| Formula | Space group | Case | Theory | Remark | Result | measured |
|---|---|---|---|---|---|---|
| monoclinic VNa2S2F | C2/m | +2.25% shear strain between [010] and [100] | HISS | doubtful | calculated band gap 2.42 eV | - |
| WGeO4 | P-421m | - | PBEsol | - | volume 10.5 Å³ per atom | - |
| hcp cobalt metal | P63/mmc | - | PET-OMat-S (machine-learned potential) | - | volume 10.8 Å³ per atom | volume = 11.08 Å³/atom (diffraction) |
| monoclinic Hg3Sn2Se2Te3 | C2/m | - | PBEsol | - | energy of formation -0.19 eV per atom | - |
| rhombohedral BiCd2AcO6 | R3 | R3 order with 40% unlike pairs | HSE06 | - | energy relative to the R3 order with 71% unlike pairs 36.72 meV/atom | - |
| monoclinic TlTeS | P21/c | - | r²SCAN | - | energy of formation -0.11 eV per atom | - |
| CS2 | P42/mnm | at 6 GPa | HLE16 | - | calculated smallest direct gap 2.730 eV | - |
| monoclinic C5FeO5 | C2/c | at 1 GPa | r2SCAN+rVV10 | doubtful | hole mass (harmonic mean over directions) 5.490 m_e | - |
| trigonal Sn3S3Se2Te | P3m1 | - | r2SCAN+D3(BJ) | - | volume 25.6 Å³ per atom | - |
| triclinic MnTiF6 (manganese(II) hexafluorotitanate) | P-1 | - | HSE12s | doubtful | mean electron mass 5.32 electron masses | - |
| monoclinic ordered Ga0.125Al0.875P0.25As0.75 | Pm | -2% biaxial strain in the (100) plane | r²SCAN | - | hole mass (harmonic mean over directions) 0.285 m_e; energy relative to the unstrained cell 8.461 meV/atom; mean in-plane stress, positive in tension -3.084 GPa | - |
| PdAs2O6 | P-31m | - | r²SCAN | - | lattice constant a 4.854 Å; lattice constant c 4.652 Å; density 6.161 g/cm³; mean distance to the nearest neighbour 1.883 Å; shortest distance from Pd to its first shell of neighbours 2.222 Å; longest distance from Pd to its first shell of neighbours 2.222 Å | a = 4.82, c = 4.665 Å (290 K, X-ray powder diffraction) |
| β-silver gallate | - | +3.6% shear strain between [001] and [010] | PBEsol | - | median energy of the optical transitions 3.983 eV; energy relative to the unstrained cell 1.024 meV/atom; shear stress 0.678 GPa | - |
| rhombohedral ZnPb4SeTe4 | R3m | - | AM05 | - | calculated band gap 0.77 eV | - |
| NbNi8 | I4/mmm | -0.75% biaxial strain in the (100) plane | PBEsol | - | net moment 0.07 μB per atom | - |
| trigonal Mo2VPb2Se10 | P-3m1 | - | OFR2 | - | density of states within about 0.4 eV of the Fermi level 0.755 states/eV per atom; spin polarisation near the Fermi level 18.09 %; largest spin moment on one atom 1.401 μB | - |
| monoclinic Ga8Ni3CoCa4 | Cm | on the lattice of Ba4CoNi3Ga8 | LDA | - | density of states within about 0.4 eV of the Fermi level 0.627 states/eV per atom | - |
| rhombohedral Ni5CoFe | R3m | - | optPBE-vdW | - | calculated band gap 0.00 eV | - |
| tetragonal Ga2Cd | I4/mmm | on the lattice of InGa2 | SCAN | - | density of states within about 0.2 eV of the Fermi level 0.394 states/eV per atom; mean Fermi velocity 12.00 10⁵ m/s | - |
| Ag2CdSnSe2Te2 | Aem2 | - | PBEsol | - | volume 30.0 Å³ per atom | - |
| trigonal PbCa2Cl6 | P-31m | -0.75% biaxial strain in the (0001) plane | vdW-DF-cx | - | calculated smallest direct gap 4.036 eV | - |
| Mn3FeB3C | Pm | +2.4% biaxial strain in the (001) plane | PBEsol | - | net moment 0.77 μB per atom | - |
| Sc2TiNbGe2 | P-4m2 | +3% biaxial strain in the (001) plane | PET-OMAD-S (machine-learned potential) | - | volume 19.0 Å³ per atom | - |
| cabriite (SnCuPd2) | - | at 4 GPa | PET-OMat-S (machine-learned potential) | - | volume 15.4 Å³ per atom | - |
| monoclinic Ni4Co3Hf2 | C2/m | -2.4% biaxial strain in the (010) plane | OFR2 | - | net moment 0.38 μB per atom | - |
| monoclinic NbWSSe3 | C2/m | - | rev-vdW-DF2 | - | volume 20.6 Å³ per atom | - |
| orthorhombic TaMo2TiSi4 | Pmm2 | +1.2% biaxial strain in the (100) plane | SevenNet-0 (machine-learned potential) | - | energy relative to the unstrained cell 2.873 meV/atom; mean in-plane stress, positive in tension 2.621 GPa | - |
| tetragonal NiMnN2 | I-42d | - | PET-OMat-S (machine-learned potential) | - | bulk modulus 229 GPa | - |
| tetragonal NiO (nickel monoxide) | I4/mmm | - | SCAN | not the ground state | largest spin moment on one atom 1.704 μB | NiO (Fm-3m): ordered moment = 2.2 μB (for Ni, 300 K, magnetic X-ray scattering) |
| tetragonal ordered Sn0.5Ge0.25Si0.25O2 | I-4 | - | rigid-ion Morse (force field) | - | volume 10.5 Å³ per atom | - |
| CdZr3S | Cmcm | - | MACE-MPA-0 (machine-learned potential) | - | lowest optical phonon at the zone centre (negative if imaginary) 61.61 cm⁻¹ | - |
| monoclinic Al2Zn2N2SO | Pm | on the lattice of Zn2Ga2N2SO | SevenNet-l3i5 (machine-learned potential) | - | shear modulus (Hill average) 32.27 GPa; Young's modulus (Hill average) 85.49 GPa; Poisson's ratio (Hill average) 0.325; longitudinal speed of sound in a polycrystal 5.634 km/s; transverse speed of sound in a polycrystal 2.872 km/s; elastic Debye temperature 399.1 K | - |